Compound, Symmetry, System, measured, Theory, Remark, Result
WAl12, "Im-3, #204", "neutral Al self-interstitial (Al_i), 26-atom cell, Al-rich", -, PET-OMAD-S (machine-learned potential), -, ΔEf 2.1 eV
In2GaP3, "I-4m2, #119", "Ge at the Ga position (GeGa), under -1% of biaxial strain in the (001) plane (on the ordered crystal's own axes), 1 in 5", -, r2SCAN, doubtful: it includes the strain energy of another functional's geometry, substitution energy 1.9 eV
ordered Cd0.5Zn0.5S0.2Te0.8, "P1, #1", "neutral vacant Cd site (VCd) (site 4 of 5), 40-atom cell, from the pure elements", -, PBE+D3, doubtful: it includes the strain energy of another functional's geometry, ΔEf 1.9 eV
antimony selenide, "Pnma, #62", "sheet, 2 layers", "Sb2Se3 (orthorhombic, Pbnm setting, Pnma): ionisation energy 5.13 eV ((100) face, XPS valence band edge and secondary electron cut-off)", LDA, -, valence band maximum below the vacuum level 5.0 eV
ZnCdO2, -, "(110) film, about 9 Å thick ({100} on the underlying cubic axes), with Sr for the outermost Cd", -, HSE03, -, calculated band gap Eg 0.9 eV
TiMo3S8, "P-6m2, #187", "neutral vacant Mo site (VMo) (site 1 of 2), 36-atom cell", -, LDA, -, density of electronic states g(E) within roughly 0.4 eV on either side of the Fermi level 0.368 states/eV per atom
AgIn, -, "(100) film, about 7 Å thick (on the ordered crystal's own axes)", -, LDA, -, workfunction 4.3 eV
cubic CuRh2O4, -, -, -, PBEsol, doubtful, formation energy from the elements -0.8 eV/atom
anti-Ruddlesden–Popper Ca4As2O, I4/mmm, "(100) surface, 11.2 Å film", -, PET-MAD-S 1.6 (machine-learned potential), -, surface energy γ 1.1 J m-2
CSi7(010) surface, "Cm, #8", 9.1 Å film, -, PW91, -, calculated band gap Eg 0.0 eV
platinum disulfide, "P-3m1, #164", -, volume 18.26 Å³/atom (diffraction), PBE+D3(BJ), -, mean atomic volume 17 Å^3/atom
ordered Hf0.5Zr0.5Se3, "Pm, #6", "sheet, 1 layer", -, PBE+D3(BJ), -, avg. NN distance rNN 2.558 Å; thickness between the outermost atoms 6.189 Å; unit-cell edge length a 3.714 Å; unit-cell parameter b 5.367 Å